{"compound": "Hf4CdGaN2", "space_group": "P-6m2", "method": "PET-OMat-S (machine-learned potential)", "E_form [eV atom⁻¹]": -1.06}
{"compound": "Sr2Mg2AgAu3Zn2", "space_group": "C2", "method": "v2-sregTM", "density of states within about 0.2 eV of the Fermi energy [states/eV per atom]": 0.460}
{"compound": "epsilon-Ag3Sn", "space_group": "Pmmn", "method": "MACE-MPA-0 (machine-learned potential)", "V/N [Å³ per atom]": 19.5, "measured": "volume 18.49 Å³/atom (diffraction)"}
{"compound": "C34H44", "space_group": "P-1", "system": "at 4.5 GPa", "method": "vdW-DF2", "electron effective mass [m_0]": 2.08}